We ran PBEsol on the (101) surface of YGeS in P4/nmm (10.3 Å film) (remark: doubtful) and found that its work function Φ is 4.28 eV.
When the Sc3Se (001) surface in Cmcm (slab thickness = 16.9 Å) is calculated with vdW-DF3-opt2, the work function Φ is 3.41 eV.
When the Br3Np (0001) surface in P6_3/m (slab thickness = 4.4 Å) is calculated with PBEsol, the specific surface energy is 0.11 J m-2.
We ran LAK on the Te_Cd defect in chalcopyrite CdP2Sn in I-42d (1 out of 8) (remark: doubtful: it includes the strain energy of another functional's geometry) and found that its ΔE_sub is 3.05 eV.
When the Cu_Cd defect in wurtz-stannite AgCd2GaS4 (1 out of 8) is calculated with HSE06, the computed largest spacing between adjacent energy levels near the Fermi level is 1.327 eV, the computed HOMO-LUMO gap is 0.717 eV, the total spin magnetic moment of the cell is 1 μB and the largest atomic spin magnetic moment is 0.515 μB. As measured, undoped AgCd2GaS4 (Pmn21) has a band gap of 2.15 eV (300 K).
When the Ag2PdY3 (110) surface in P4/mmm (slab thickness = 5.0 Å) is calculated with HSEsol, the work function Φ is 3.12 eV.
When the AuMg4Zn3 (10-10) surface in R-3m (slab thickness = 4.0 Å) is calculated with HSE03, the computed E_gap is 0.00 eV.
We ran HSE06 on the Zn_Sr⁰ defect in GaInSrZn2 in I4mm (supercell size: 25 atoms, reference: pure elements) (remark: doubtful: it includes the strain energy of another functional's geometry) and found that its E_form is 2.82 eV.